CaIrGaAl [R3m, #160] / PET-OMAD-S (machine-learned potential) / lowest optical phonon at the zone centre (negative if imaginary): 115.0 cm⁻¹
NaBaSeF [P4/nmm, #129], lattice parameters set to NaBaTeF values / GW (G0W0@HSE06) / calculated smallest direct gap: 4.304 eV
RuPtAl₂ [P4/mmm, #123] / HSE06 / volume: 13 Å³/atom
Mo₆Sn₂O [P3̄m1, #164] / PBEsol+DMFT / largest lasting moment of a d shell in the paramagnet: 0.116 μB / largest instantaneous moment of a d shell: 1.757 μB / mass enhancement of the quasiparticles: 1.166
V4Cr [I4/m] / PET-OMat-S (machine-learned potential) (remark: without LO-TO splitting) / top optical phonon: 265 cm-1
InScAlN₃ [C2/m, #12] / PBEsol / volume: 11 Å³/atom
LaScAl2 [P4/mmm] / r2SCAN / resistivity times mean free path, ρλ (in the basal plane): 17.17 10⁻¹⁶ Ω m² / resistivity times mean free path, ρλ (along c): 22.38 10⁻¹⁶ Ω m²
Cd₂Mg₃S₃Se₂ [R3m, #160] / LDA / volume: 24 Å³/atom
magnesium hexafluoroantimonate (MgSb₂F₁₂) [P1̄, #2] / HSE06+D3(BJ) / shear modulus (Hill average): 15.87 GPa / Young's modulus (Hill average): 37.30 GPa / highest zone-centre vibration of the computed cell: 725.0 cm⁻¹ / Poisson's ratio (Hill average): 0.175
sodium peroxide (NaO) [P6̄m2, #187] / r2SCAN / highest zone-centre vibration of the computed cell: 775.2 cm⁻¹
LaSF [P-6m2] / PET-MAD-S 1.6 (machine-learned potential) / mean lattice thermal conductivity at 300 K: 6.153 W/(m K) / lattice thermal conductivity across the c axis at 300 K: 5.905 W/(m K) / lattice thermal conductivity along the c axis at 300 K: 6.650 W/(m K) / mean lattice thermal conductivity at 300 K with a single isotope of each element: 6.159 W/(m K)
V₃PtN [Pm3̄m, #221] / r2SCAN / energy of formation: -0.9 eV/atom
SrCu2Al9 [P6/mmm] / PET-OMat-S (machine-learned potential) / energy of formation: -0.1 eV/atom
Ga₃Al₂N₄As [R3m, #160] / r2SCAN / calculated band gap: 0.0 eV
ordered Mg₀.₅Zn₀.₅Te [I4̄2d, #122] / r2SCAN / static permittivity: 9
RbLa₂TlSe₄ [P6̄m2, #187] / PBEsol / elastic Debye temperature: 189.7 K
AgCu₃Al₄ [Cmmm, #65] / r2SCAN / density of states within about 0.2 eV of the Fermi level: 0.234 states/eV per atom
potassium azide (KN₃) [R3̄m, #166] / HSE06 / volume: 21 Å³/atom; vs measured: KN3 (I4/mcm): volume 16.62 Å³/atom (diffraction)
magnesium sesquicarbide (Mg₂C₃) [C2/m, #12] / r2SCAN / lattice constant a: 4.763 Å / lattice constant b: 4.669 Å / lattice constant c: 5.008 Å / density: 2.604 g/cm³ / mean distance to the nearest neighbour: 1.687 Å / β of the conventional cell: 104.2 °; vs measured: a = 4.831, b = 4.7 Å (synchrotron powder X-ray diffraction, on the paper's own axes), density 2.58 g/cm³ (β, monoclinic)
Sc₂FeRuIn₂ [Amm2, #38], +3.6% strain along the [100] axis, no transverse cell relaxation / HSE06 / lowest optical phonon at the zone centre (negative if imaginary): 100.7 cm⁻¹
Sn₂Pt₂S₇Te [Cm, #8] / PBEsol / transverse speed of sound in a polycrystal: 2.107 km/s / elastic Debye temperature: 245.4 K
hexagonal lithium zinc antimonide / WC / volume: 20 Å³/atom
Zn₆S₃Se₂Te [P31m, #157] / Stillinger-Weber (force field) / elastic constant C44: 32.80 GPa / Poisson's ratio (Hill average): 0.313 / longitudinal speed of sound in a polycrystal: 5.147 km/s / transverse speed of sound in a polycrystal: 2.685 km/s / elastic Debye temperature: 317.5 K
AgAlSeTe [I2₁2₁2₁, #24] / PBEsol / lowest optical phonon at the zone centre (negative if imaginary): 24.39 cm⁻¹
YAg₂In₄ [P4/mmm, #123], lattice parameters set to ScAg₂In₄ values / HSE06 / density of states within about 0.2 eV of the Fermi level: 0.336 states/eV per atom
RuNi5Sn2 [I4/mmm] / LDA / net moment: 0.0 μB/atom
ordered AgTe₀.₂₅S₁.₇₅ [P1, #1] / PET-OMat-S (machine-learned potential) / shear modulus (Hill average): 9.04 GPa / Young's modulus (Hill average): 23.68 GPa / highest zone-centre vibration of the computed cell: 416.6 cm⁻¹ / Poisson's ratio (Hill average): 0.309 / longitudinal speed of sound in a polycrystal: 2.698 km/s / transverse speed of sound in a polycrystal: 1.417 km/s
SrLaPt₂As₂ [P3̄m1, #164] / r2SCAN / volume: 23 Å³/atom
In₄AlAsP₄ [R3m, #160] / r2SCANh+SOC / calculated band gap: 1.3 eV
D019 MoRh₃ [P6₃/mmc, #194] / PBEsol / volume: 14 Å³/atom; vs measured: volume 14.02 Å³/atom (diffraction)
TaPt [Pmma, #51], +2% strain applied along the [001] axis / MACE-MPA-0 (machine-learned potential) (remark: without LO-TO splitting) / top optical phonon: 140 cm-1
RbLi₂H₃ [I4/mmm, #139] / PBEsol / calculated band gap: 2.6 eV